Simulation summary

With GGA-PBEsol, we obtain for MoVSe4 [P-6m2] a largest atomic spin magnetic moment of 0.755 Bohr magnetons. Calculations on CdI2-type MnI2 with LDA+U (remark: not the ground state) yield a largest atomic spin magnetic moment of 4.555 Bohr magnetons. Experimentally, MnI2 (P-3m1) has an ordered moment of 4.6 μB (hexagonal, for Mn, neutron diffraction). Calculations on an isolated sheet of CoC2N2S2 with HSE03 yield a largest atomic spin magnetic moment of 0.902 Bohr magnetons. With LDA+U, we obtain for CuCrO2 [C2/m] (+0.8% uniaxial strain along [001]) a largest atomic spin magnetic moment of 2.840 Bohr magnetons. As measured, CuCrO2 (R-3m) has an ordered moment of 2.8 μB (for Cr, give or take 0.2, the largest moment of an elliptical helix, at 5 K, by neutron diffraction, on a single crystal).